Benchmark for Heusler Ni2HfAl (Fm-3m)

Lattice constant a
- calculated, r2SCAN: 6.042 Å
- calculated, LDA: 5.962 Å
- calculated, HSEsol: 6.003 Å
- calculated, PBE: 6.095 Å
- calculated, revPBE: 6.132 Å
- calculated, HSE06: 6.054 Å
- calculated, PBEsol: 6.017 Å
- calculated, revPBE+D3: 6.009 Å
- calculated, r2SCAN0: 6.021 Å
- calculated, LAK: 6.121 Å
- calculated, AM05: 6.018 Å
- calculated, r2SCAN+D4: 6.03 Å
- calculated, PBE0: 6.053 Å
- calculated, BLYP: 6.166 Å
- expt.: 6.08 Å

Formation energy
- calculated, r2SCAN+D3: -0.645 eV/atom
- calculated, MACE-MPA-0 (a learned potential that was trained on PBE), at its own relaxed structure and not DFT's: -0.633 eV/atom
- calculated, HSE06: -0.636 eV/atom
- calculated, PBE0: -0.636 eV/atom
- calculated, optB88-vdW: -0.65 eV/atom
- calculated, r2SCAN+rVV10, corrected for spin-orbit coupling: -0.638 eV/atom
- calculated, optB86b-vdW: -0.646 eV/atom
- calculated, rev-vdW-DF2: -0.65 eV/atom
- calculated, OFR2: -0.63 eV/atom
- calculated, BLYP: -0.631 eV/atom
- calculated, PBEsol: -0.639 eV/atom
- calculated, HSE06+D3: -0.689 eV/atom
- calculated, r2SCAN: -0.636 eV/atom
- calculated, PBE: -0.633 eV/atom
- expt.: -232.8 kJ/mol, or -0.6032 eV/atom (formation enthalpy, high-temperature direct synthesis calorimetry)